Simulation summary

Formula & Space group & System & Functional & Remark & Result & experimental value \\
\hline
Pd5CuCd4 & P4/mmm & +4.5% uniaxial strain along [110] & PET-OMAD-S (machine-learned potential) & - & volume 16.0 Å³ per atom & - \\
In$_{2}$ScKBr$_{6}$ & #146 & R3 order with 80% unlike pairs & GGA-PBEsol & doubtful: a label or description may not fit the structure that was computed & energy relative to the R3 order with 100% unlike pairs -0.810 meV/atom & - \\
TiHf$_{3}$Ba$_{4}$O$_{11}$ & #99 & - & MACE-MPA-0 (machine-learned potential) & without LO-TO splitting & highest zone-center phonon frequency 734 cm⁻¹ & - \\
Na$_{3}$TeF & #221 & +0.5% biaxial strain in the (001) plane & PBEsol+D3(BJ) & - & energy relative to the unstrained cell 0.116 meV/atom; mean in-plane stress, positive in tension 0.420 GPa & - \\
Sb$_{2}$SeS$_{2}$ & - & 2D sheet, -1.5% biaxial strain in its plane & PBEsol+D3(BJ) & - & theoretical band gap 0.99 eV & - \\
BiYTl$_{2}$S$_{4}$ & #65 & P2/m order with 62% unlike pairs & GGA-PBEsol & - & density 7.103 g/cm³; mean distance to the nearest neighbour 2.787 Å & - \\
Ni$_{2}$FeTa & #123 & - & SevenNet-l3i5 (machine-learned potential) & without LO-TO splitting & highest zone-center phonon frequency 271 cm⁻¹ & - \\
InGa3Al4N8 & P3m1 & at 3 GPa & SevenNet-0 (machine-learned potential) & - & volume 11.5 Å³ per atom & - \\
AgCo$_{2}$Nb & #221 & - & DFT-LDA & - & density of states within about 0.4 eV of the Fermi level 0.846 states/eV per atom & - \\
CsIO$_{3}$ (cesium iodate) & #160 & -2.4% biaxial strain in the (0001) plane, other dimensions held & PET-OMat-S (machine-learned potential) & - & lowest optical phonon at the zone centre (negative if imaginary) 71.21 cm⁻¹ & - \\
Ti$_{3}$N$_{2}$ & #167 & - & r2SCAN meta-GGA & - & volume 11.2 Å³ per atom & - \\
1T-palladium diselenide & - & - & HSEsol & - & volume 19.1 Å³ per atom & PdSe2 (Pbca): volume = 21.20 Å³/atom (diffraction) \\
Nb$_{4}$O$_{5}$ & #137 & -1.2% biaxial strain in the (100) plane & MGGAC & - & density of states within about 0.4 eV of the Fermi level 0.254 states/eV per atom & - \\
AlZr$_{3}$N & #63 & +0.8% biaxial strain in the (010) plane & GGA-PBEsol & - & density of states within about 0.2 eV of the Fermi level 0.616 states/eV per atom; energy relative to the unstrained cell 1.695 meV/atom; mean in-plane stress, positive in tension 2.121 GPa & - \\
SnIn$_{2}$O & #194 & - & WC & - & density of states within about 0.2 eV of the Fermi level 0.350 states/eV per atom & - \\
Mn$_{6}$WMo$_{2}$Si$_{3}$ & #12 & - & r2SCAN meta-GGA & - & theoretical band gap 0.00 eV & - \\